We ran SCAN on MoB3 (R-3m) (+1.6% biaxial strain in the (0001) plane) and found that its calculated energy gap is 0.00 eV.
When cesium rubidium lutetium iodide (CsRb2LuI6) (R3) is calculated with DFT-PBEsol, the elastic stiffness constant C33 is 8.96 GPa, the elastic stiffness constant C44 is 4.36 GPa, the Poisson's ratio (Voigt–Reuss–Hill average) is 0.365, the aggregate compressional wave velocity VP is 1.821 km s⁻¹, the transverse wave speed cT in a polycrystalline solid is 0.839 km s⁻¹ and the θD from the mean sound velocity is 75.86 K.
When tantalum chromium ruthenium nitride (Ta4Cr3RuN4) (I4mm) is calculated with PET-OMat-S (machine-learned potential), the V/N is 11.5 Å^3/atom.
When FrRbAg2Te2 (C2/m) is calculated with r2SCAN+rVV10, the V/N is 35.6 Å^3/atom.
When baddeleyite-type TaNO ((001) in-plane biaxial strain of +2%, no out-of-plane cell relaxation) is calculated with DFT-PBEsol, the frequency of the lowest Γ-point optical mode (negative values denote imaginary frequencies) is 118.6 1/cm, the direction-averaged optical dielectric constant is 8.838 and the zero-frequency electronic refractive index (directional average) is 2.973.
When CaInLaGa intermetallic (F-43m) is calculated with DFT-r2SCAN, the electron-phonon coupling strength λ is 0.721 and the electron mean free path λ (300 K) is 3.814 nm.
We ran MACE-MPA-0 (machine-learned potential) on La3Y3InGa2Ge3 (C2) and found that its transverse wave speed cT in a polycrystalline solid is 2.360 km s⁻¹ and its θD from the mean sound velocity is 262.9 K.
We ran r2SCAN+rVV10 on Sn2Ge3SeTe4 (R3m) and found that its average electron effective mass is 0.30 m₀.
When Y2ScRh3Ni3In3 (Imm2) (-0.5% biaxial strain in the (010) plane) is calculated with HSE12s, the V/N is 16.8 Å^3/atom.
When Ta2WTi intermetallic (Fm-3m) is calculated with DFT-r2SCAN, the theoretical density is 14.43 g cm⁻³, the mean nearest-neighbour (NN) spacing is 2.810 Å, the a-axis length is 6.488 Å and the mean distance between the titanium site and the 8 closest atoms is 2.810 Å.
We ran optB88-vdW on Mg5 Se2 Te3 (I-4m2) (under uniaxial strain of -0.8% in the [001] direction) and found that its V/N is 30.7 Å^3/atom.
When Ti2Cu3Ga intermetallic (P4/mmm) (keeping the Ti2Ru3Ga lattice) is calculated with DFT-PBEsol, the spin polarization ratio near the Fermi energy is -5.83 % and the largest single-site spin moment (m_max) is 0.284 μ_B.
We ran DFT-HSE06 on indium aluminum sulfide (InAlS2) (C2/m) (remark: without LO-TO splitting) and found that its ω_max(Γ) is 537 1/cm.
We ran PET-OMAD-S (machine-learned potential) on zirconium vanadium nitride (ZrV5N6) (P-3m1) (remark: without LO-TO splitting) and found that its ω_max(Γ) is 633 1/cm.
We ran PET-OMat-S (machine-learned potential) on palladosilicide (Pd2Si) and found that its V/N is 14.4 Å^3/atom. Experiment gives it a volume of 13.94 Å³/atom (diffraction).
We ran r2SCAN+SOC on barium tantalum tin oxide (Ba2TaSnO6) (P4/mmm) and found that its DOS within ~0.2 eV of EF is 0.105 states/eV per atom.
When MgYPdRh intermetallic (F-43m) is calculated with DFT-PBEsol (remark: doubtful: the average over energy may be far from the value at the Fermi level itself, and can even change the other way), the DOS within ~0.2 eV of EF is 0.479 states/eV per atom.
When Mg2 S4 Si1 (I-42m) is calculated with OFR2, the V/N is 22.7 Å^3/atom.
When sodium hafnium oxide (Na2Hf2O5) (C2/m) (under uniaxial strain of -0.75% in the [100] direction) is calculated with r2SCAN+D3(BJ), the direction-averaged optical dielectric constant is 2.920 and the zero-frequency electronic refractive index (directional average) is 1.709.
When Be1 S2 Se2 Zn3 (Pm) is calculated with DFT-HSE06, the frequency of the lowest Γ-point optical mode (negative values denote imaginary frequencies) is 58.50 1/cm.
We ran LDA (VWN) on TaNb2Mo intermetallic (Immm) (keeping the HfNb2Mo lattice) and found that its calculated energy gap is 0.00 eV.
When TaNb3Ni4Ga4 intermetallic (P-43m) is calculated with DFT-HSE06, the formation energy is -0.42 eV/atom.
We ran PET-OMAD-S (machine-learned potential) on TaNb2Au6In3 intermetallic (Cmmm) (remark: without LO-TO splitting) and found that its ω_max(Γ) is 187 1/cm.
We ran PET-OMAD-S (machine-learned potential) on indium gallium aluminum antimonide (In3Ga3Al2Sb8) (R3m) and found that its shear modulus (VRH average) is 23.43 GPa, its polycrystalline Young's modulus (Hill) is 59.89 GPa, its elastic stiffness constant C11 is 80.08 GPa, its elastic stiffness constant C12 is 28.48 GPa, its elastic stiffness constant C13 is 25.03 GPa and its elastic stiffness constant C33 is 87.92 GPa.
We ran DFT-PBEsol on La3In2 intermetallic (Immm) and found that its DOS within ~0.4 eV of EF is 1.000 states/eV per atom.
When Li2 S2 Se2 Si1 Zn1 (C2) is calculated with MACE-MPA-0 (machine-learned potential), the frequency of the lowest Γ-point optical mode (negative values denote imaginary frequencies) is 79.87 1/cm.
When HfZnGa2 intermetallic (P4/mmm) (keeping the TiZnGa2 lattice) is calculated with DFT-PBEsol, the DOS within ~0.2 eV of EF is 0.230 states/eV per atom, the average vF is 9.333 10⁵ m/s, the direction-averaged Drude plasma frequency is 6.470 eV, the ħω_p,ab is 6.338 eV, the intraband plasma frequency ωp (E ∥ c) is 6.727 eV and the directionally averaged resistivity–mean free path product is 12.92 10⁻¹⁶ Ω m².
When Mg1 Pb2 S2 Se1 (Immm) is calculated with DFT-PBEsol, the formation energy is -0.79 eV/atom.
When YV2Al4 intermetallic (I4/mmm) is calculated with PBEsol+DMFT, the largest paramagnetic-state d-shell local moment at long times is 0.398 μ_B, the largest equal-time local magnetic moment of any d shell is 1.987 μ_B and the quasi-particle mass in units of the bare band mass is 1.343.
When As3 La4 Sb1 (Cmmm) is calculated with DFT-r2SCAN, the DOS within ~0.2 eV of EF is 0.049 states/eV per atom.
When Sn2GeSi (R3m) (-3% biaxial strain in the (0001) plane) is calculated with DFT-HSE06, the calculated lowest direct bandgap is 0.657 eV.
When Ti3MnFe2 intermetallic (P4/mmm) (under 4 GPa pressure) is calculated with DFT-PBEsol, the magnetic moment is 0.05 μB/atom.